Computed values

According to LDA, Ba2SrO3 (space group Immm) (remark: doubtful) has a hole eff. mass (directional harmonic avg.) of 0.952 m0. At the HSE06+D3(BJ) level, BiSb3S4Te2 (space group Cm, #8) shows an average electron effective mass of 0.50 m0. At the GGA-PBEsol level, BaAu4ZnIn (space group I-4m2) shows a formation enthalpy of -0.41 eV per atom. According to GGA-PBEsol, Lu3N2 (space group P-3m1, #164) has a (ρλ)_c of 99.82 10⁻¹⁶ Ω m². At the r²SCAN+D4 level, ordered AgBr0.2I0.8 (space group I4/mmm, #139) (ε_biax = +2% in the (110) plane) shows a strain energy of 4.021 meV atom⁻¹ and a mean in-plane normal stress in the tension-positive convention of 1.102 GPa. At the HSE06+D3(BJ) level, SnSe2 (space group P63/mmc) shows a theoretical electronic band gap of 0.00 eV. Experiment gives SnSe2 (P-3m1) a band gap of 1.2 eV (300 K, optical absorption). According to r²SCAN+D4, AuLaO2 (space group P63/mmc, #194) has a lowest optical-branch frequency at the BZ center (negative for an imaginary mode) of -87.37 cm^-1. At the r²SCAN level, ZnSiPSb (space group I212121) shows a hole eff. mass (directional harmonic avg.) of 0.190 m0 and a highest zone-center phonon frequency of the computed cell of 423.9 cm^-1. At the GGA-PBEsol level, RuPt2Al4 (space group R-3m) (-2% uniaxial strain along [0001]) shows a density of states within about 0.2 eV of the Fermi energy of 0.279 states/eV per atom, a strain energy of 4.706 meV atom⁻¹ and a uniaxial stress (+ tensile, − compressive) of -5.108 GPa. At the rev-vdW-DF2 level, ZrPt3S8 (space group P-3m1, #164) (remark: doubtful) shows a hole eff. mass (directional harmonic avg.) of 2.127 m0. At the GGA-PBEsol level, Mg2Au2Ga (space group C2/m, #12) shows a density of states within about 0.4 eV of the Fermi energy of 0.284 states/eV per atom and a highest zone-center phonon frequency of the computed cell of 277.6 cm^-1. At the r²SCAN level, Ta2WSiC4 (space group P3m1, #156) (ε_biax = +1.6% in the (0001) plane) shows a lattice parameter a of 3.303 Å, a lattice parameter c of 11.07 Å, a density of 9.875 g/cm³, an average nearest-neighbor distance ⟨d_NN⟩ of 1.985 Å, a shortest C–neighbor distance in the first coordination shell of 1.911 Å and a maximum distance from C to its first-shell neighbors of 2.158 Å. According to HSE, CaSnN2 (space group I-42d) has a formation enthalpy of -0.39 eV per atom. At the r²SCAN level, Cu2Al3 (space group P-3m1, #164) ([11-20], [0001] shear strain component = +2.4%) shows a density of states within about 0.2 eV of the Fermi energy of 0.215 states/eV per atom, a strain energy of 1.807 meV atom⁻¹ and a tangential stress of 1.543 GPa. According to PET-OMat-S (machine-learned potential), Ca2CrSbO6 (space group C2/m, #12) has an average volume per atom of 12.0 A^3/atom. According to SCAN+rVV10, ZrVN2 (space group P-6, #174) has a density of states within about 0.4 eV of the Fermi energy of 0.435 states/eV per atom. At the GGA-PBEsol level, WTaPd4 (space group P4/mmm, #123) shows a density of states within about 0.2 eV of the Fermi energy of 0.730 states/eV per atom, a G_Hill of 85.79 GPa, a Young's modulus (Voigt–Reuss–Hill average) of 228.1 GPa, an elastic stiffness coefficient c11 of 368.9 GPa, an elastic stiffness coefficient c12 of 101.5 GPa and an elastic stiffness coefficient c13 of 189.7 GPa. According to r²SCAN, AgTlSSe (space group I212121, #24) has a lowest optical-branch frequency at the BZ center (negative for an imaginary mode) of 20.33 cm^-1. At the r²SCAN level, K2Mg2Si2O7 (space group P-31m, #162) shows a lattice parameter a of 5.077 Å, a lattice parameter c of 6.586 Å, a density of 3.332 g/cm³ and an average nearest-neighbor distance ⟨d_NN⟩ of 1.881 Å. At the mBEEF level, LiSn2I5 (space group C2) shows a theoretical electronic band gap of 1.58 eV. At the GGA-PBEsol level, InGaNAs (space group Pmn21) shows a formation enthalpy of -0.11 eV per atom. At the r²SCAN+D3(BJ) level, LaSc2F3At6 (space group Cm, #8) shows an average volume per atom of 29.0 A^3/atom. At the GGA-PBEsol level, ordered SnS0.75Se0.25 (space group C2/m, #12) shows a density of 5.557 g/cm³, an average nearest-neighbor distance ⟨d_NN⟩ of 2.882 Å, a lattice parameter a of 13.58 Å, a unit cell dimension b of 4.097 Å, a lattice parameter c of 7.090 Å and a β (conventional cell) of 99.95 °. According to vdW-DF-cx, PtPdAl2 (space group Fm-3m) has an average volume per atom of 14.3 A^3/atom.